## MoRu2Cu [P4/mmm]
DFT-PBEsol results
free-carrier plasma energy in the c direction: 3.236 eV
⟨ρλ⟩ (orientational average): 11.18 10⁻¹⁶ Ω m²
basal-plane resistivity scaling figure of merit (ρ0λ): 8.938 10⁻¹⁶ Ω m²
out-of-plane (c-axis) ρλ product: 22.41 10⁻¹⁶ Ω m²
νH: 0.371

## InAl₃As₂Sb₂ [No. 160], ε_biax = -1.5% in the (0001) plane
PET-OMAD-S (machine-learned potential) results
frequency of the lowest Γ-point optical mode (negative values denote imaginary frequencies): 38.04 1/cm

## Sc₃NiCu₂ [No. 65], ε_biax = +3% in the (001) plane
DFT-PBEsol results
DOS near EF (about ±0.2 eV): 0.726 states/eV per atom
avg. in-plane stress (+ = tension): 4.232 GPa

## ScAuCu [No. 63]
DFT-PBEsol results
frequency of the lowest Γ-point optical mode (negative values denote imaginary frequencies): 71.83 1/cm
electron-phonon interaction constant lambda: 0.254
electron mean free path λ (300 K): 10.17 nm

## RbMgInCl₆ [No. 149]
r²SCAN+rVV10 results
formation energy from the elements: -1.93 eV/atom

## LaAgGa₂Al [No. 44]
DFT-PBEsol results
bulk modulus: 84 GPa

## Pt₃Mg [No. 65]
DFT-PBEsol results
formation energy from the elements: -0.53 eV/atom
observed: Pt3Mg (Pm-3m): formation enthalpy = -178 kJ/mol (at 298 K, by solution calorimetry)

## Sr3Hf3Sb2P4 [P-1], on the lattice of Ba3Hf3Sb2P4
optB86b-vdW results
DOS near EF (about ±0.4 eV): 0.217 states/eV per atom

## platinum diarsenide [No. 205]
DFT-PBEsol results
calculated smallest direct gap: 0.995 eV

## CdAlGaSe₃Te [No. 1]
DFT-PBEsol results
hole conductivity effective mass (directional harmonic mean): 0.318 m0
shear modulus (VRH average): 18.92 GPa
E_Hill: 47.99 GPa
highest Γ-point phonon frequency of the simulation cell: 356.1 1/cm
ΔH_mix relative to CdGa₂Se₃Te (P1) and CdAl₂Se₃Te (P1): 2.807 meV atom⁻¹
νH: 0.268

## Pb₂MgSnS₄ [No. 25]
DFT-PBEsol results
calculated band gap Eg: 0.00 eV

## LaPbSbO₆ [No. 149]
BLYP results
frequency of the lowest Γ-point optical mode (negative values denote imaginary frequencies): 89.20 1/cm
relative permittivity εr (electronic contribution, averaged over directions): 4.619
n∞ (orientational average): 2.149
refractive index difference ne − no: -0.205

## niobium(II) oxide [No. 221], -1% axial strain in the [111] direction
LAK results
cell volume per atom: 12.9 Å³ per atom
observed: unstrained NbO (Pm-3m): volume = 12.44 Å³/atom (diffraction)

## AuAgIn₃Sn [No. 25]
r²SCAN+SOC results
DOS near EF (about ±0.2 eV): 0.347 states/eV per atom

## RbFeS₂ [No. 15]
DFT-HSE06 results
highest Γ-point phonon frequency of the simulation cell: 398.4 1/cm
maximum local spin moment: 3.713 μ_B
observed: ordered moment = 1.83 μB (for Fe)

## POFCl₂ [No. 14], at 4 GPa
DD-RSH-CAM results
calculated band gap Eg: 9.61 eV